Calculated properties

With GGA-PBEsol, we obtain for orthorhombic TaTi5 (space group Amm2, #38) a cell volume per atom of 16.9 Å3/atom. With GGA-PBEsol, we obtain for Cu2NiSn (space group R3m) (at 7.5 GPa) a cell volume per atom of 12.8 Å3/atom. In experiments on Cu2NiSn (Fm-3m) at ambient pressure, the volume is 13.26 Å³/atom (diffraction). Calculations on Mn4CuC2As (space group P-6m2) with HISS (remark: doubtful) yield a cell volume per atom of 13.3 Å3/atom. Calculations on monoclinic Au4V (space group C2/m, #12) with MACE-MPA-0 (machine-learned potential) yield a cell volume per atom of 17.2 Å3/atom.